orthorhombic Cd2HgS2Te (space group Imm2, No. 44), +1.5% biaxial strain in the (010) plane by Stillinger-Weber (force field) → volume 28.1 Å³ per atom
rhombohedral Sc2InAlN4 (space group R-3m, No. 166), -1.5% biaxial strain in the (0001) plane by DFT (PBEsol) → volume 10.6 Å³ per atom
AuCuIn4 (space group P4/mmm) by r2SCAN+SOC → volume 22.1 Å³ per atom
monoclinic Sc2PS (space group C2/m, No. 12) by DFT (PBEsol) → volume 17.6 Å³ per atom
hexagonal Hf2S (space group P63/mmc, No. 194), -0.75% biaxial strain in the (0001) plane by MS-B86bl → volume 19.0 Å³ per atom
orthorhombic NbPd2 (space group Immm, No. 71), at 2 GPa by r2SCAN meta-GGA → volume 15.4 Å³ per atom
cubic Mo2Ru (space group Fd-3m, No. 227) by MACE-MPA-0 (machine-learned potential) → volume 15.1 Å³ per atom
rhombohedral MgZn4SeTe4 (space group R3m, No. 160) by DFT-LDA → volume 26.7 Å³ per atom
RuPt2 (space group I4/mmm) by MS0 → volume 14.3 Å³ per atom
trigonal BaBiSbO6 (space group P312, No. 149) by PET-OMat-S (machine-learned potential) → volume 17.4 Å³ per atom
orthorhombic SiS2 (space group Ibam, No. 72), at 6 GPa by HSE06+D3(BJ) → volume 19.0 Å³ per atom [measured: SiS2 (I-42d) at ambient pressure: volume 21.34 Å³/atom (diffraction)]
hexagonal BaMg3Te4 (space group P63/mmc, No. 194) by DFT-LDA → volume 28.3 Å³ per atom
orthorhombic YNiAg (space group Cmcm, No. 63) by PET-OMat-S (machine-learned potential) → volume 19.0 Å³ per atom
trigonal Sn6STe5 (space group P-3m1, No. 164), at 1 GPa by DFT (PBEsol) → volume 29.1 Å³ per atom
AlIn3PAsSb2 (space group Cm) by MACE-MPA-0 (machine-learned potential) → volume 30.2 Å³ per atom
Ti3Mo5 (space group Fmmm) by PET-MAD-S 1.6 (machine-learned potential) → volume 15.8 Å³ per atom
orthorhombic SnGeO4 (space group Pmmm, No. 47), +1.5% uniaxial strain along [100] by HSE06 hybrid DFT → volume 10.7 Å³ per atom
cubic TiCu2Ir (space group Fm-3m, No. 225) by SCAN → volume 13.0 Å³ per atom
orthorhombic La2O3 (space group Pnma, No. 62) by DFT (PBEsol) → volume 15.4 Å³ per atom [measured: La2O3 (Ia-3): volume 18.62 Å³/atom (diffraction)]
orthorhombic RuSe2 (space group Pnnm, No. 58) by PET-MAD-S 1.6 (machine-learned potential) → volume 18.4 Å³ per atom [measured: RuSe2 (Pa-3): volume 17.41 Å³/atom (diffraction)]
Al5P2As3 (space group Imm2) by PET-OMat-S+D3(BJ) (machine-learned potential) → volume 21.7 Å³ per atom
trigonal Hg3SbAs2P3 (space group P31m, No. 157) by rVV10 → volume 27.6 Å³ per atom
wolframite-type ScNbO4 (space group P2/c, No. 13) by r2SCAN+SOC → volume 11.6 Å³ per atom
rhombohedral ScCu2Ga4 (space group R-3m, No. 166) by r2SCAN meta-GGA → volume 15.7 Å³ per atom
cubic HfRh2Cu (space group Fm-3m, No. 225) by r2SCAN meta-GGA → volume 14.8 Å³ per atom
Mg3V2O8 (space group Cmce), -1% biaxial strain in the (001) plane by r2SCAN meta-GGA → volume 10.9 Å³ per atom
tetragonal CaWO4 by PET-MAD-S 1.6 (machine-learned potential) → volume 13.0 Å³ per atom [measured: volume 13.04 Å³/atom (298 K, diffraction)]
rhombohedral In2Al2PAs3 (space group R3m, No. 160) by r2SCAN meta-GGA → volume 24.9 Å³ per atom
Sr2IrRuFe2Pb4 (space group C222) by HSE06 hybrid DFT (remark: doubtful) → volume 24.3 Å³ per atom
trigonal NaLiSrSe2 (space group P3m1, No. 156) by AM05 → volume 25.7 Å³ per atom
PdPtH6 (space group R-3), -0.8% biaxial strain in the (10-10) plane by TM → volume 7.8 Å³ per atom
cubic RbLi2As (space group Fm-3m, No. 225) by AM05 → volume 21.5 Å³ per atom